Simulation summary

- ZrRh6SbAs3 [No. 187]: a learned potential, which relaxed it where DFT didn't MLIP-relaxed volume 15.64 Å³ per atom, formation energy E_f from a purely MLIP-based relaxation -0.641 eV per atom, ΔE_hull from MLFF-only structural relaxation 57 meV per atom
- BaBi2O6 [P-31m]: r2SCAN+rVV10 K0 80 GPa
- BaCeO3 [Pnma]: HSE06 computed direct gap Eg^dir 4.13 eV [experimental value: optical gap 3.1 eV (powder, onset of absorption edge, air-annealed, optical transmission)]
- Li2Cu2ZnTe3 [No. 186]: r2SCAN volume per atom 21.3 Å³ per atom
- FeF2 [No. 122]: r2SCAN+U volume per atom 15.0 Å³ per atom [experimental value: FeF2 (P42/mnm): volume 12.16 Å³/atom (diffraction)]
- NaOsO3 [Fd-3m]: r2SCAN ΔHf -1.38 eV per atom
- Rb2LiGdCl6 [No. 225]: r2SCAN (remark: the magnetic order is undecided) total magnetic moment per atom 0.70 μB per atom
- rhombohedral double perovskite Sr2CrOsO6: r2SCAN energy required to liberate one O2 molecule 4.68 eV per molecule, relative mass loss Δm/m0 for the first O2 release step 6.2 %
- Y2S3 [No. 70]: r2SCAN+rVV10 theoretical density 3.54 g/cm³, cohesive energy per atom 5.98 eV per atom [experimental value: Y2S3 (P21/m): cohesive energy 5.91 eV per atom (heats of formation); Y2S3 (monoclinic, P21/m): density 3.86 g/cm³]
- ThTiO4 [No. 88]: HSE06 computed direct gap Eg^dir 5.57 eV
- LaCuO3 [R-3c]: r2SCAN+rVV10 site magnetic moment (max.) 0.71 Bohr magnetons, magnetic polarization J 0.00 T, energy advantage of parallel spin alignment over the best alternative arrangement -88 meV per magnetic atom
- Fe2O(SO4)F2 [No. 46]: PBE computed bandgap energy 1.36 eV
- LiCu3V4O12 [No. 146]: r2SCAN theoretical density 5.04 g/cm³, energy above the convex hull of competing phases 3 meV per atom, cohesive energy per atom 5.37 eV per atom
- CsLiCdSe2 [No. 119]: r2SCAN volume per atom 28.8 Å³ per atom
- KAg2Br3 [Immm]: r2SCAN+rVV10 total magnetic moment per atom 0.00 μB per atom
- Na2Ba(CO3)2 [No. 148]: r2SCAN+rVV10 volume per atom 13.5 Å³ per atom
- orthorhombic RuTe2: r2SCAN+rVV10, harmonic r2SCAN wavenumber of the lowest Γ-point optical phonon (negative when imaginary) 106 cm-1, highest optical phonon frequency at the Gamma point calculated with r2SCAN without LO/TO splitting 241 cm-1, softest cell-doubling zone-boundary phonon in r2SCAN (imaginary frequencies given as negative) 64 cm-1, frequency of the most unstable phonon mode from r2SCAN (negative, or 0 if all modes are stable) 0 cm-1, maximum phonon frequency (r2SCAN) 273 cm-1, ⟨ωph⟩ (r2SCAN) 168 cm-1 [experimental value: RuTe2 (Pa-3): highest zone-centre phonon 247 cm⁻¹ (single crystal, 80 K, far-infrared reflectance peak)]
- SrCd2As2 [No. 139]: r2SCAN theoretical density 6.08 g/cm³, cohesive energy per atom 2.58 eV per atom
- Ti4C3S [P63/mmc]: r2SCAN total magnetic moment per atom 0.00 μB per atom
- Mg2C [Fm-3m]: r2SCAN+rVV10 rigidity modulus 90 GPa, Young modulus 207 GPa
- low-cristobalite AlPO4 [No. 20]: diffusion Monte Carlo on cohesion (with LDA's fixed nodes) DMC cohesive energy 5.92 eV per atom
- CdGeO3 [No. 122]: r2SCAN ΔHf -1.52 eV per atom
- SrGa2S4 [No. 70]: r2SCAN total magnetic moment per atom 0.00 μB per atom
- Mn2CrHf2N5 [No. 160]: r2SCAN+rVV10 computed bandgap energy 0.44 eV